Calculated properties

crystal & space group & functional & theoretical minimum direct energy gap [eV] & experimental value \\
\hline
Cu$_4$TiSe$_4$ & #215 & GGA-PBE & 1.33 & smallest direct gap = 1.35 eV (cubic, Cu-disordered, powder, UV-Vis spectrophotometry) \\